DFT results

Task: estimate the PBE+D3(BJ) result for W₂S₃Se (P3m1).
Answer: atomic volume 18.0 Å³ per atom

Q: What does PBEsol give for TiWCP (P-6m2) (ε_[0001] = +0.5%, uniaxial)?
A: The atomic volume is 12.3 Å³ per atom.

Task: estimate the ADP (force field) result for α-Zr (P6₃/mmc) ((0001) in-plane biaxial strain of -2.4%).
Answer: atomic volume 22.8 Å³ per atom
Experiment gives unstrained Zr (P63/mmc) a volume of 23.28 Å³/atom (diffraction).

Q: What does CHGNet 0.3.0+D3(BJ) (machine-learned potential) give for LiNbO3 (C2/m)?
A: The atomic volume is 11.9 Å³ per atom.
In the lab, LiNbO3 (R3c) shows a volume of 10.62 Å³/atom (293 K, diffraction).

Q: What does MS2 give for the strontium titanium lead oxide Sr₂TiPbO₆ (Amm2) (under an applied pressure of 12 GPa)?
A: The atomic volume is 12.8 Å³ per atom.

Task: estimate the SevenNet-0 (machine-learned potential) result for Ge₂SSe₃ (C2) ((100) in-plane biaxial strain of +2%).
Answer: atomic volume 28.9 Å³ per atom

Q: What does PBE give for Ru (Fm-3m)?
A: The atomic volume is 14.0 Å³ per atom.
Experimentally, Ru (P63/mmc) has a volume of 13.57 Å³/atom (diffraction).

Task: estimate the PBE result for LuSbN₂F₂ (P-4m2).
Answer: atomic volume 12.9 Å³ per atom

Task: estimate the PET-MAD-S 1.6+D3(BJ) (machine-learned potential) result for Hf₃ZrSe₅Te₃ (Pm).
Answer: atomic volume 27.1 Å³ per atom

Q: What does GFN1-xTB (tight binding) give for Ni6GeSi5 (Pmm2) (-2.4% biaxial strain in the (001) plane) (remark: doubtful: it relaxed to a cell whose proportions differ from the given one's by over 8%)?
A: The atomic volume is 12.9 Å³ per atom.

Task: estimate the LDA result for Al₂SeS (P3m1) ((0001) in-plane biaxial strain of -0.8%).
Answer: atomic volume 22.0 Å³ per atom

Task: estimate the rigid-ion Morse (force field) result for Ba2CaTi3O9 (P4/mmm).
Answer: atomic volume 12.4 Å³ per atom

Task: estimate the PET-OMat-S (machine-learned potential) result for laurite (RuS₂).
Answer: atomic volume 15.0 Å³ per atom
Measurements on RuS2 (Pa-3) find a volume of 14.72 Å³/atom (diffraction).

Q: What does PBE give for the terbium cobalt phosphide TbCo₂P₂ (P4/nmm)?
A: The atomic volume is 13.9 Å³ per atom.

Task: estimate the PBEsol result for WGeSi (Cm).
Answer: atomic volume 14.2 Å³ per atom

Task: estimate the PBE result for WAg intermetallic (Cmmm).
Answer: atomic volume 16.7 Å³ per atom

Task: estimate the GFN1-xTB (tight binding) result for Ge₂SiC (R3m) (under an applied pressure of 3 GPa).
Answer: atomic volume 17.0 Å³ per atom

Q: What does SCC-DFTB (tight binding) give for diamond (C) ((001) in-plane biaxial strain of +2.4%)?
A: The atomic volume is 5.9 Å³ per atom.
When unstrained C (Fd-3m) is measured, the volume is 5.67 Å³/atom (323 K, diffraction).

Q: What does PBE give for the scandium gallium nitride Sc₄GaN₅ (C2/m) ((100) in-plane biaxial strain of -2%)?
A: The atomic volume is 10.9 Å³ per atom.

Task: estimate the SevenNet-l3i5 (machine-learned potential) result for CuAu-ordered GaAlN₂ (P-4m2).
Answer: atomic volume 11.2 Å³ per atom

Task: estimate the r2SCAN result for the hafnium zirconium titanium nitride HfZrTi₂N₄ (Cmme).
Answer: atomic volume 10.8 Å³ per atom

Task: estimate the PET-MAD-S 1.6 (machine-learned potential) result for GeSi₇ (Amm2) ((100) in-plane biaxial strain of +1%).
Answer: atomic volume 20.8 Å³ per atom

Q: What does PBE give for YSiGeNbS₈ (I-4m2)?
A: The atomic volume is 22.3 Å³ per atom.

Q: What does PBEsol give for ZrMn₄Al₈ intermetallic (I4/mmm) (under an applied pressure of 8 GPa)?
A: The atomic volume is 13.2 Å³ per atom.